CsPdMoF6 (space group Imma)
functional: r2SCAN+U
formation energy: -2.4 eV/atom

BaAl2SiTe6 (space group P1)
functional: HSE06
calculated least direct gap: 2.44 eV

α-chromium oxide hydroxide (space group R3m)
functional: r2SCAN+rVV10
density: 4.13 g/cm³
energy above competing phases: 19 meV/atom
cohesive energy: 4.91 eV/atom
observed: CrO(OH) (bracewellite, Pnma): density = 4.286 g/cm³ (calculated from X-ray cell)

orthorhombic C4Ga3Ta5Ti2 (space group Pmma)
functional: GGA-PBEsol
volume: 13 Å³/atom

orthorhombic Ba2CrCsTe4 (space group C2221)
functional: r²SCAN
magnetic moment: 0.0 μB/atom

monoclinic BeCsF6Ir (space group P21/m)
functional: r²SCAN
formation energy: -2.5 eV/atom

orthorhombic RuSeSn (space group Pmn21)
functional: r²SCAN
volume: 20 Å³/atom

orthorhombic CsGa2NaTe4 (space group C222)
functional: HSEsol
volume: 33 Å³/atom

trigonal Au2BiIn2 (space group P-3m1), no spin
functional: r²SCAN
bulk modulus: 69 GPa

rhombohedral CoCrO3 (space group R-3)
functional: GGA-PBE
formation energy: -1.5 eV/atom

AlV2O4 (space group I41/amd)
functional: r2SCAN+U
spin polarisation of a current along its best direction: 88 %
largest altermagnetic splitting: 0.98 eV
mean altermagnetic splitting: 0.096 eV

cubic Cl2CsTl (space group Fm-3m)
functional: HSEsol
magnetic moment: 0.0 μB/atom

RbRh2VSe6 (space group C2/m)
functional: r2SCAN+rVV10
volume: 27 Å³/atom

rhombohedral Ac2RbTe4Tl (space group R-3m)
functional: r2SCAN+rVV10
formation energy: -1.5 eV/atom

monoclinic K2MgS4Zr (space group P2/m)
functional: GGA-PBE
density: 2.85 g/cm³
energy above competing phases: 16 meV/atom
cohesive energy: 4.18 eV/atom

monoclinic F4MnRb (space group P21/c)
functional: r²SCAN
remark: the magnetic order is undecided
largest atomic moment: 3.24 μB
magnetisation: 0.51 T
lead of parallel spins over the best other order: 0.0 meV per magnetic atom
observed: F4MnRb (phase not stated): ordered moment = 2.97 μB (for Mn, 1.5 K, neutron powder diffraction)

rhombohedral bismuth scandium oxide (space group R-3)
functional: r²SCAN
density: 7.29 g/cm³
cohesive energy: 5.44 eV/atom

trigonal Ba2IrSe6Ta (space group P-3m1)
functional: r2SCAN+rVV10
density: 7.18 g/cm³
energy above competing phases: 47 meV/atom
cohesive energy: 5.02 eV/atom

tetragonal CaGePt3 (space group P4mm)
functional: r²SCAN
magnetic moment: 0.0 μB/atom

vacancy-ordered double perovskite Rb2PdBr6 (space group Fm-3m)
functional: HSE06
calculated least direct gap: 1.46 eV

Sr2Mn4GeP3 (space group P4/mmm), double counting: fixed, kelvin: 600
functional: PBEsol+DMFT at 600 K with a fixed double counting, paramagnetic
paramagnet's gap by DMFT: 0.0 eV
paramagnet's largest lasting local moment along one axis by DMFT: 3.3 μB
largest instantaneous local moment along one axis by DMFT: 3.54 μB

double perovskite AgCs2F6In
functional: HSE06
calculated least direct gap: 4.14 eV

hexagonal MgSnY (space group P63/mmc)
functional: r²SCAN
magnetic moment: 0.0 μB/atom

SrLu2O4 (space group Fd-3m)
functional: HSE06
formation energy: -3.4 eV/atom

NaMoF4 (space group C2/c)
functional: r²SCAN
density: 4.10 g/cm³
energy above competing phases: 20 meV/atom
cohesive energy: 4.44 eV/atom

rock-salt yttrium monosulphide (space group Fm-3m)
functional: r²SCAN
bulk modulus: 100 GPa
observed: bulk modulus = 93 GPa (powder, high-pressure energy-dispersive XRD)

rhombohedral Cl6Cs2InSb (space group R-3)
functional: r²SCAN
volume: 35 Å³/atom

monoclinic As3Cs3Na2Si (space group C2/m)
functional: GGA-PBE
magnetic moment: 0.0 μB/atom

KAu4In4 (space group I422)
functional: r²SCAN
formation energy: -0.3 eV/atom

monoclinic FeMg2O4 (space group C2/c)
functional: r2SCAN+U
calculated least direct gap: 1.33 eV

GeSO4 (space group Pnma)
functional: r2SCANh
magnetic moment: 0.0 μB/atom

Ca2TiO4 (space group Fd-3m)
functional: r²SCAN
volume: 13 Å³/atom